| Crystal | Symmetry | Case | Theory | V/N [Å3/atom] | measured |
|---|---|---|---|---|---|
| GeSe | P213 | - | r2SCAN+rVV10 | 23.6 | GeSe (Pnma): volume 22.57 Å³/atom (diffraction) |
| triclinic Cu$_{16}$ZnGa$_{15}$Se$_{16}$S$_{15}$I | P1, #1 | - | r2SCANh | 20.4 | - |
| Nb2MoCN2 | Amm2 | - | DFT-r2SCAN | 11.4 | - |
| tetragonal K$_{3}$Mg$_{2}$F$_{7}$ | I4/mmm, #139 | - | r2SCAN+rVV10 | 13.6 | - |
| orthorhombic Ba$_{3}$Co$_{4}$Al$_{17}$ | Cmmm, #65 | - | DFT-r2SCAN | 19.1 | - |
| orthorhombic Sr$_{11}$P$_{6}$O$_{2}$ | Ibam, #72 | - | DFT-r2SCAN | 28.0 | - |
| trigonal NiPt$_{3}$Al$_{6}$ | P3m1, #156 | - | DFT-r2SCAN | 15.4 | - |
| tetragonal Y$_{2}$NiAg$_{2}$ | I4/mmm, #139 | - | DFT-r2SCAN | 20.4 | - |
| Hf5CuAu3 | I4mm | - | DFT-r2SCAN | 19.2 | - |
| orthorhombic Cs$_{2}$Pt$_{3}$Ge$_{3}$ | Cmcm, #63 | - | DFT-r2SCAN | 27.2 | - |
| CsPt8Si8 | I41/a | - | DFT-r2SCAN | 19.1 | - |
| monoclinic KTb$_{2}$I$_{7}$ | C2/m, #12 | - | r2SCAN+rVV10 | 45.1 | - |
| monoclinic Sr$_{2}$ScV$_{2}$O$_{9}$ | P2$_{1}$/m, #11 | - | r2SCAN+U | 13.9 | - |
| W2Mo3O15 | P21 | no spin | r2SCAN+U+rVV10 | 13.3 | - |
| cubic Sr$_{3}$Nb$_{4}$O$_{12}$ | Im$\bar{3}$, #204 | - | DFT-r2SCAN | 13.4 | - |
| monoclinic antimony(V) oxide | C2/c, #15 | - | DFT-r2SCAN | 11.6 | volume 11.37 Å³/atom (diffraction) |
| monoclinic ScTi$_{5}$N$_{3}$ | C2/m, #12 | - | DFT-PBEsol | 12.8 | - |
| trigonal NaAg$_{2}$Te$_{2}$ | P$\bar{3}$m1, #164 | - | DFT-r2SCAN | 27.4 | - |
| orthorhombic GaTeI | Pnma, #62 | - | r2SCAN+D4 | 35.4 | - |
| trigonal PbHg$_{6}$As$_{2}$S$_{2}$F$_{6}$ | P3m1, #156 | - | DFT-r2SCAN | 25.9 | - |
| triclinic Na$_{8}$Al$_{6}$HSi$_{6}$O$_{26}$Br | P1, #1 | - | DFT-r2SCAN | 14.6 | - |
| trigonal SrMg$_{5}$Zn$_{12}$N$_{12}$ | P$\bar{3}$1m, #162 | - | r2SCANh | 11.3 | - |
| monoclinic yttrium oxyfluoride | P2$_{1}$/c, #14 | - | DFT-r2SCAN | 14.2 | YOF (R-3m): volume 13.10 Å³/atom (diffraction) |
| rhombohedral TiTa$_{2}$AsP$_{6}$O$_{24}$ | R3, #146 | - | r2SCANh | 13.5 | - |